DFT results

* Hg1 Mg3 Te4 (P-43m, no. 215): HSE06 hybrid DFT computed Eg 2.0 eV
* AgIn5Se8 (P-42m): r²SCAN+rVV10 computed Eg 0.6 eV [experiment: band gap 1.1 eV (polycrystal, UV-vis absorption edge)]
* La1 N4 P1 Zn2 (P3₁21, no. 152): HSE06 hybrid DFT computed Eg 3.5 eV
* geikielite (MgTiO₃) (R-3, no. 148), start: r²SCAN: GW (G0W0 from r²SCAN) computed Eg 5.9 eV [experiment: band gap 3.7 eV (geikielite)]
* 2H-LiNbSe₂ (P6₃/mmc, no. 194): HSE06 hybrid DFT computed Eg 1.0 eV
* Ba1 F8 La2 (C2/m, no. 12): PBE0 computed Eg 9.9 eV
* Cl6 Hf1 Na2 (R-3, no. 148): evGW0 computed Eg 7.7 eV
* SrPH (R3m): HSE06 hybrid DFT computed Eg 1.5 eV
* K1 Lu1 Mg1 Se3 (Cmcm, no. 63): HSEsol computed Eg 3.3 eV
* N5 O1 Zr6 (C2/m, no. 12): r²SCANh computed Eg 0.0 eV
* Ca2 N3 P1 (Cmc2₁, no. 36): HSE06 hybrid DFT computed Eg 3.6 eV
* Al2 Ca1 N4 Si1 (I-42m, no. 121): HSE06 hybrid DFT computed Eg 4.6 eV
* O9 Re2 V1 (Cmc2₁, no. 36): HSE06 hybrid DFT computed Eg 3.2 eV
* AlB2-type CrB2 (P6/mmm), no spin: r2SCAN meta-GGA computed Eg 0.0 eV [experiment: CrB2 (P6/mmm): band gap 0 eV (a metal, no gap)]
* rock-salt HfN (Fm-3m): r2SCAN meta-GGA computed Eg 0.0 eV [experiment: band gap 0 eV (a metal, no gap)]
* Co1 N2 O1 Sr3 (P4/mmm, no. 123): HSE06 hybrid DFT computed Eg 2.2 eV
* xenotime YPO4 (I41/amd): HSE06 hybrid DFT computed Eg 7.8 eV [experiment: band gap 8.1 eV]
* Al1 B1 O4 Sn1 (Pnma, no. 62): HSE06 hybrid DFT computed Eg 3.7 eV [experiment: band gap 3.73 eV (powder, UV/Vis diffuse reflectance)]
* BaCaV4N8 (P-31m): r2SCAN meta-GGA computed Eg 1.6 eV
* Ba12 Mn1 O48 Sr4 Ti15 (Cm, no. 8): r²SCANh computed Eg 3.4 eV
* La7 Mo1 O48 Rb24 Sb16 (P-3m1, no. 164): HSE06 hybrid DFT computed Eg 2.4 eV
* Ca7NbSi4O17F (Pc): HSE06 hybrid DFT computed Eg 5.6 eV
* Ga1 O4 Sc1 Zn1 (R3m, no. 160), start: HSE06: GW (G0W0 from HSE06) computed Eg 5.2 eV
* PtSbSe (P213): r²SCAN+rVV10 computed Eg 0.0 eV
* Ge2 In6 O9 Pt1 (Fm-3m, no. 225): evGW0 computed Eg 3.0 eV
* In2 O6 Sn1 Zn1 (R3, no. 146): an optimally tuned hybrid with spin-orbit coupling computed Eg 3.5 eV
* Co3Ga2Ge (Cmmm): r2SCAN meta-GGA computed Eg 0.0 eV
* In4SeS5 (Imma): DD-RSH-CAM with spin-orbit coupling computed Eg 1.7 eV
* Co6 Ge1 Si1 (P4/mmm, no. 123): r2SCAN meta-GGA computed Eg 0.0 eV
* Ca2Zn2As3 (C2/m): HSE06 hybrid DFT computed Eg 0.8 eV
* Ba1 F1 Sb1 Se2 (P-1, no. 2): HSE06 hybrid DFT computed Eg 1.9 eV
* Fe2 O14 P4 Sr1 (P-1, no. 2): HSE06 hybrid DFT computed Eg 3.9 eV